TaTiC2 (P4/mmm, No. 123), +0.8% [100] uniaxial strain; DFT (LDA); density of states N(E) averaged over approximately E_F ± 0.2 eV 0.298 states/eV per atom; avg. Fermi velocity v_F 6.906 10⁵ m/s
HfMo4N5 (C2/m, No. 12); DFT (LDA); density of states N(E) averaged over approximately E_F ± 0.2 eV 0.373 states/eV per atom
ordered Zr0.25Ti0.75Si (Pm, No. 6), [001]–[010] shear strain: +2.25%; RPBE; density of states N(E) averaged over approximately E_F ± 0.2 eV 0.326 states/eV per atom; total energy per atom referenced to zero strain 3.408 meV per atom; shear stress τ 3.044 GPa
WRuSi4 (C2/m, No. 12); DFT-PBE; density of states N(E) averaged over approximately E_F ± 0.2 eV 0.332 states/eV per atom
TiNb2TaC4 (P2/m), +2.4% biaxial strain in the (100) plane; DFT-PBEsol; density of states N(E) averaged over approximately E_F ± 0.2 eV 0.356 states/eV per atom
Nb2VN3 (Immm, No. 71), P = 3 GPa; BLYP; density of states N(E) averaged over approximately E_F ± 0.2 eV 0.593 states/eV per atom; degree of spin polarisation around E_F 37.19 %; maximum local spin moment 1.567 μB
TaPtSe4 (P2/m, No. 10); rev-vdW-DF2; density of states N(E) averaged over approximately E_F ± 0.2 eV 0.567 states/eV per atom
MgAgZnSn (F-43m, No. 216); DFT-PBEsol; density of states N(E) averaged over approximately E_F ± 0.2 eV 0.464 states/eV per atom; avg. Fermi velocity v_F 10.36 10⁵ m/s
AgSbPCl (Amm2, No. 38); r²SCAN+rVV10; density of states N(E) averaged over approximately E_F ± 0.2 eV 0.184 states/eV per atom
BaSrFeBiO6 (F-43m, No. 216); DFT-r2SCAN (remark: doubtful); density of states N(E) averaged over approximately E_F ± 0.2 eV 0.092 states/eV per atom; degree of spin polarisation around E_F 42.83 %
WReSe4 (P-6m2, No. 187), P = 0.5 GPa; DFT (LDA); density of states N(E) averaged over approximately E_F ± 0.2 eV 0.591 states/eV per atom; maximum local spin moment 0.000 μB
PdAuSn6Bi2 (P2, No. 3), (100) plane strained biaxially by +2.4%; rev-vdW-DF2 (remark: doubtful); density of states N(E) averaged over approximately E_F ± 0.2 eV 0.381 states/eV per atom
ordered Si2.5Ge1.5C (I-4m2, No. 119), +3% biaxial (001) strain at constant perpendicular cell length; DFT-PBE; density of states N(E) averaged over approximately E_F ± 0.2 eV 0.090 states/eV per atom; total energy per atom referenced to zero strain 19.83 meV per atom; direction-averaged in-plane stress σ_ip (positive for tension) 6.185 GPa
ZrTiNbN3 (Imm2); PW91; density of states N(E) averaged over approximately E_F ± 0.2 eV 0.407 states/eV per atom
WMoP2Cl2 (P-6m2, No. 187), P = 6 GPa; DFT-r2SCAN; density of states N(E) averaged over approximately E_F ± 0.2 eV 0.627 states/eV per atom
NbWO4 (I-4m2, No. 119), (001) plane strained biaxially by +1.6%; DFT-r2SCAN; density of states N(E) averaged over approximately E_F ± 0.2 eV 0.247 states/eV per atom; total energy per atom referenced to zero strain 13.65 meV per atom; direction-averaged in-plane stress σ_ip (positive for tension) 11.96 GPa
CoPt2Al (P3m1, No. 156), P = 10 GPa; DFT-PBE; density of states N(E) averaged over approximately E_F ± 0.2 eV 0.937 states/eV per atom; avg. Fermi velocity v_F 3.191 10⁵ m/s; degree of spin polarisation around E_F -38.52 %; maximum local spin moment 1.167 μB
WRu2Al (Fm-3m, No. 225), with the lattice vectors of WFe2Al; DFT-r2SCAN; density of states N(E) averaged over approximately E_F ± 0.2 eV 0.737 states/eV per atom; avg. Fermi velocity v_F 3.222 10⁵ m/s
NiAl7 (I4/mmm, No. 139), (001) plane strained biaxially by +3.6%; DFT-r2SCAN; density of states N(E) averaged over approximately E_F ± 0.2 eV 0.320 states/eV per atom; direction-averaged in-plane stress σ_ip (positive for tension) 7.445 GPa
HFeO2 (Pmn21, No. 31); DFT-PBEsol; density of states N(E) averaged over approximately E_F ± 0.2 eV 0.459 states/eV per atom; degree of spin polarisation around E_F -99.67 %; maximum local spin moment 0.916 μB [experimental value: HFeO2 (Pnma): ordered moment 4.45 μB (powder, for Fe, neutron diffraction)]
ScTaB2 (Pmn21); DFT-r2SCAN; density of states N(E) averaged over approximately E_F ± 0.2 eV 0.482 states/eV per atom
PtGe (platinum monogermanide) (F-43m, No. 216), with the lattice vectors of SnGe; DFT-PBE; density of states N(E) averaged over approximately E_F ± 0.2 eV 0.615 states/eV per atom; avg. Fermi velocity v_F 6.347 10⁵ m/s; Hill shear modulus 9.23 GPa; Young's modulus (Voigt–Reuss–Hill average) 20.83 GPa; C11 25.66 GPa; C12 1.17 GPa
ZrPd3Si2Ge2 (Pm, No. 6); DFT-PBE; density of states N(E) averaged over approximately E_F ± 0.2 eV 0.497 states/eV per atom
YTiSi (P4/nmm, No. 129); DFT-PBE; density of states N(E) averaged over approximately E_F ± 0.2 eV 1.056 states/eV per atom
α-elemental tin; DFT-r2SCAN; density of states N(E) averaged over approximately E_F ± 0.2 eV 0.031 states/eV per atom
black arsenic; PBEsol+D3(BJ); density of states N(E) averaged over approximately E_F ± 0.2 eV 0.091 states/eV per atom
BiTaSe4 (P-6m2), +1.5% biaxial strain in the (0001) plane, other dimensions held; PBE+D3(BJ); density of states N(E) averaged over approximately E_F ± 0.2 eV 0.761 states/eV per atom; total energy per atom referenced to zero strain 4.217 meV per atom; direction-averaged in-plane stress σ_ip (positive for tension) 1.950 GPa
Ni3In2Bi2 (C2/m); DFT-r2SCAN; density of states N(E) averaged over approximately E_F ± 0.2 eV 0.474 states/eV per atom
MnPtAs (P42/mmc, No. 131); DFT-PBEsol; density of states N(E) averaged over approximately E_F ± 0.2 eV 0.428 states/eV per atom; degree of spin polarisation around E_F -6.92 %; maximum local spin moment 3.891 μB
ordered Pd2Ge0.5Sn0.5 (P-6m2, No. 187); DFT-PBE; density of states N(E) averaged over approximately E_F ± 0.2 eV 0.465 states/eV per atom
Pb2SnHgTe4 (P4/mmm, No. 123), (110) plane strained biaxially by +1.5%; DFT-PBEsol; density of states N(E) averaged over approximately E_F ± 0.2 eV 0.304 states/eV per atom; total energy per atom referenced to zero strain 4.887 meV per atom; direction-averaged in-plane stress σ_ip (positive for tension) 1.565 GPa
CoFe (Imma); DFT-PBEsol; density of states N(E) averaged over approximately E_F ± 0.2 eV 0.692 states/eV per atom; avg. Fermi velocity v_F 3.750 10⁵ m/s; degree of spin polarisation around E_F -56.99 %; maximum local spin moment 2.628 μB [experimental value: CoFe (Pm-3m): ordered moment 2.9 μB (for Fe, ordered alloy, neutron diffraction and magnetometer)]